{"compound": "Al2CoRu", "space_group": "Cmmm, #65", "method": "MACE-MPA-0 (machine-learned potential)", "energy of formation [eV per atom]": -0.64}
{"compound": "Al3GaSb3As", "space_group": "Pmm2, #25", "method": "hybrid DFT (HSE06)", "energy of formation [eV per atom]": -0.33}
{"compound": "SiGeO4", "space_group": "P1", "method": "MACE-MPA-0 (machine-learned potential)", "energy of formation [eV per atom]": -2.37}
{"compound": "RbCsGeF4Br2", "space_group": "I-4m2, #119", "method": "r2SCAN+SOC", "energy of formation [eV per atom]": -2.44}
{"compound": "Sr3BPO3", "space_group": "P63/mmc", "method": "DFT (LDA)", "energy of formation [eV per atom]": -2.69}
{"compound": "Zn4Mg3S7", "space_group": "R3m, #160", "method": "DFT-PBEsol", "energy of formation [eV per atom]": -1.07}
{"compound": "SrSi2", "space_group": "P-3m1", "method": "hybrid DFT (HSE06)", "remark": "doubtful: it includes the strain energy of another functional's geometry", "energy of formation [eV per atom]": -0.37, "experiment": "SrSi2 (I41/amd): formation enthalpy -120.9 kJ/mol (298 K, Knudsen effusion mass spectrometry and weight loss)"}
{"compound": "Al3In4P6As", "space_group": "R3m, #160", "method": "PBEsol+D3(BJ)", "remark": "doubtful: it includes the strain energy of another functional's geometry", "energy of formation [eV per atom]": -0.26}